Formula  Symmetry  observed  Theory  Remark  Bulk modulus [GPa]
Ba2ScAuO6  Fm-3m  -  vdW-DF3-opt1  -  151
tetragonal Mn2GaSi  P4/mmm, no. 123  -  HSE06  doubtful  55
monoclinic Cs2KInBr2Cl2  P2/m, no. 10  -  PET-OMAD-S (machine-learned potential)  -  16
cubic VNb  Fd-3m, no. 227  VNb (alloy, Im-3m): bulk modulus = 153.8 GPa (from elastic constants measured by in-situ neutron diffraction)  LDA  -  198
hexagonal RbBC  P63/mmc, no. 194  -  PBEsol  -  122
InAl7N5AsP2  Pm  -  MACE-MPA-0 (machine-learned potential)  -  125
tetragonal Ti2NiB2  P4/mbm, no. 127  -  SevenNet-0 (machine-learned potential)  -  233
rhombohedral Mg3Hf2  R-3m, no. 166  -  PBEsol  -  60
hexagonal CaYPd4In2  P-6m2, no. 187  -  PBEsol  -  93
Sr2CN2BrI  Cm  -  PBEsol  -  28
Sr6AsN  C2/m  -  PBEsol  -  20
rhombohedral Mg2CdZnO4  R-3m, no. 166  -  PBEsol  -  161
orthorhombic Zr2AgIn  Pmmm, no. 47  -  HSE06  -  103
trigonal Cd6Zn2SSe7  P3m1, no. 156  -  MACE-MPA-0 (machine-learned potential)  -  44
monoclinic AlInGaBSb2As2  Pm, no. 6  -  PET-MAD-S 1.6 (machine-learned potential)  -  62
YSc2GaN4  R3m  -  PBEsol  -  200
tetragonal LiYTe2  P4/mmm, no. 123  -  PBEsol  -  49
monoclinic Sc2SeS2  Pm, no. 6  -  PET-MAD-S 1.6+D3(BJ) (machine-learned potential)  -  50
cubic InTaF6  Fm-3m, no. 225  -  PBEsol  -  16
cubic K2YRuO6  Fm-3m, no. 225  -  PET-OMAD-S (machine-learned potential)  -  120
monoclinic V2NbC2  C2/c, no. 15  -  PBEsol  -  234
tetragonal Pb2C  I-4m2, no. 119  -  MACE-MPA-0 (machine-learned potential)  doubtful: the cell is unstable against strain in DFT  36
rhombohedral Pb3Sc4O9  R-3, no. 148  -  PBEsol  -  134
tetragonal GaTiO  P4/nmm, no. 129  -  rVV10  -  91